DFT results

Li4V3Zn3O12 (F222) | DFT-r2SCAN | highest spin magnetic moment among all atomic sites 0.860 Bohr magnetons
HfZrVN3 (P-3m1), ordered P-3m1 structure with 33% unlike-atom pairs | PET-MAD-S 1.6 (machine-learned potential) | E_f -1.68 eV per atom
ordered Hf0.25Ti0.75Si0.5Ge0.5 (Pm) | DFT-r2SCAN | calculated band gap 0.00 eV
ReSTe, sheet, on the lattice of NbSTe | WC (remark: doubtful) | highest spin magnetic moment among all atomic sites 0.000 Bohr magnetons
ordered Zr0.75Ti0.25S2 (Amm2) | DFT-PBE | length of lattice vector a 4.313 Å | lattice parameter b 8.828 Å | unit cell dimension c 12.69 Å | mass density 3.975 g/cm3 | average distance from each atom to its closest neighbor 2.513 Å | min. Ti–1NN distance 2.434 Å
ordered Mg0.5Zn0.5O (R-3m) | PW91 | E − E(I-42d) 29.01 meV atom⁻¹
NbRuB (P-62m), -3% strain applied along the [11-20] axis | DFT-PBE | average volume per atom 12.2 Å^3/atom
ordered Si0.5Ge0.5 (P63mc), biaxially strained by -4.5% in the (0001) plane | PET-OMat-S (machine-learned potential) | strain energy 53.32 meV atom⁻¹ | avg. in-plane stress (+ = tension) -9.205 GPa
ordered Sr0.5Ca0.5Cr2O4 (Immm) | PBE+U | average volume per atom 13.5 Å^3/atom
CuGaW2O8 (C2/c), biaxially strained by +1% in the (100) plane | DFT-r2SCAN | average volume per atom 10.9 Å^3/atom
Sb2S3, sheet, biaxial in-plane strain ε = -1% | DFT-HSE06 | conduction band minimum below the vacuum level 4.53 eV
ordered W0.5Mo0.5Te2, sheet | DFT-PBEsol (remark: without LO-TO splitting) | highest phonon wavenumber at q = 0 (without LO–TO splitting) 288 1/cm
L10 FePt (P4/mmm) | DFT-PBEsol | mass density 15.55 g/cm3 | average distance from each atom to its closest neighbor 2.657 Å | length of lattice vector a 2.683 Å | unit cell dimension c 3.720 Å | shortest interatomic distance involving Pt 2.657 Å; vs expt.: a = 2.722, c = 3.7 Å; FePt (tetraferroplatinum, P4/mmm): density = 15.07 g/cm³
Fe (Im-3m), ferromagnetic order | DFT (LDA) | average volume per atom 10.4 Å^3/atom; vs expt.: Fe (Im-3m): volume = 11.73 Å³/atom (diffraction)
2H-Au | DFT-r2SCAN (remark: doubtful) | density of states within about 0.2 eV of the Fermi energy 0.293 states/eV per atom
YP2 (P6/mmm) | DFT-PBEsol | average volume per atom 18.1 Å^3/atom
rock-salt BaSe (Fm-3m), +0.75% biaxial strain in the (001) plane | HSE06@PBE | calculated minimum direct band gap 2.981 eV; vs expt.: unstrained BaSe (NaCl structure, Fm-3m): smallest direct gap = 3.66 eV (2 K, at X)
ZnTiCO (R3m), biaxially strained by +0.5% in the (10-10) plane | PET-OMat-S (machine-learned potential) (remark: without LO-TO splitting) | highest phonon wavenumber at q = 0 (without LO–TO splitting) 737 1/cm
ordered Ge0.1875Si0.8125 (Cm), +2% strain applied along the [100] axis | GFN1-xTB (tight binding) | average volume per atom 22.6 Å^3/atom
α-quartz GeO2 (P3221) | LAK | conduction-band effective mass 0.39 m0
ordered LaW0.5Mo0.5N3 (Pmm2) | DFT-PBE | average volume per atom 13.9 Å^3/atom
NaPb (R-3m) | DFT-PBEsol | density of states within about 0.2 eV of the Fermi energy 0.589 states/eV per atom | average band velocity magnitude at EF 7.797 10⁵ m/s
monoclinic Nb6C5 (C2/m), +4.5% biaxial strain in the (010) plane | optB88-vdW | calculated band gap 0.00 eV; vs expt.: unstrained Nb6C5 (phase not stated): band gap = 0 eV (a metal, no gap)
Y4Fe13B4 (Cmmm) | DFT-PBE | highest spin magnetic moment among all atomic sites 2.430 Bohr magnetons